DFT results

RbScCr₂O₈ in P-3m1 was studied in r2SCAN, where its r2SCAN-calculated gap in the absence of spin-orbit effects equals 2.64 eV.
Within r2SCAN, InSn2I5 in I4/mcm is found to have a r2SCAN-calculated gap in the absence of spin-orbit effects of 1.47 eV.
Rb2NaPBr6 in Fm-3m was studied in r2SCAN, where its r2SCAN-calculated gap in the absence of spin-orbit effects equals 2.33 eV.
RbTaBr₆ in F-43m was studied in r2SCAN, where its r2SCAN-calculated gap in the absence of spin-orbit effects equals 2.07 eV.
Within r2SCAN, KAsBr₃ in C2/m is found to have a r2SCAN-calculated gap in the absence of spin-orbit effects of 2.63 eV.
RbNaLiBr₃ in C2/m was studied in r2SCAN, where its r2SCAN-calculated gap in the absence of spin-orbit effects equals 4.84 eV.
Within r2SCAN, trimethylamine borane (C₃H₁₂BN) in R3m is found to have a r2SCAN-calculated gap in the absence of spin-orbit effects of 7.08 eV.
CaMg2Br6 in C2/m was studied in r2SCAN, where its r2SCAN-calculated gap in the absence of spin-orbit effects equals 4.93 eV.
Ba3CdNb2O9 in P-3m1 was studied in r2SCAN, where its r2SCAN-calculated gap in the absence of spin-orbit effects equals 3.50 eV.
Within r2SCAN, K₃CaHg₂F₉ in P-3m1 is found to have a r2SCAN-calculated gap in the absence of spin-orbit effects of 2.69 eV.
C₁₆H₁₁ClN₂O₄ in P-1 was studied in r2SCAN, where its r2SCAN-calculated gap in the absence of spin-orbit effects equals 2.34 eV.
CaZr(SO₄)₃ in R3c was studied in r2SCAN, where its r2SCAN-calculated gap in the absence of spin-orbit effects equals 4.71 eV.
Within r2SCAN, RbInAs₂O₇ in P-1 is found to have a r2SCAN-calculated gap in the absence of spin-orbit effects of 3.62 eV.
Within r2SCAN, Bi₃InS₆ in R3m is found to have a r2SCAN-calculated gap in the absence of spin-orbit effects of 1.20 eV.
Within r2SCAN, YCuSnSe2S in Cmcm is found to have a r2SCAN-calculated gap in the absence of spin-orbit effects of 1.48 eV.
C18H10Cl2O2S2 in P-1 was studied in r2SCAN, where its r2SCAN-calculated gap in the absence of spin-orbit effects equals 1.41 eV. Experiment gives it an optical gap of 2.08 eV (295 K, optical spectroscopy).
Within r2SCAN, AgV₂O₆H in C2/c is found to have a r2SCAN-calculated gap in the absence of spin-orbit effects of 1.97 eV.
Within r2SCAN, YICl₂ in C2/m is found to have a r2SCAN-calculated gap in the absence of spin-orbit effects of 3.74 eV.
Within r2SCAN, SrTeSe₂ in Pm is found to have a r2SCAN-calculated gap in the absence of spin-orbit effects of 0.61 eV.
Within r2SCAN, ZnGaON in Pmc2₁ is found to have a r2SCAN-calculated gap in the absence of spin-orbit effects of 1.67 eV.
MgCd₂Te₃ in Cc was studied in r2SCAN, where its r2SCAN-calculated gap in the absence of spin-orbit effects equals 1.84 eV.
Within r2SCAN, ThAl₄C₄ in I4/m is found to have a r2SCAN-calculated gap in the absence of spin-orbit effects of 0.18 eV.
Ag₃InZrTe₄ in P-43m was studied in r2SCAN, where its r2SCAN-calculated gap in the absence of spin-orbit effects equals 1.57 eV.
KBrF4 in I4/mcm was studied in r2SCAN, where its r2SCAN-calculated gap in the absence of spin-orbit effects equals 3.80 eV.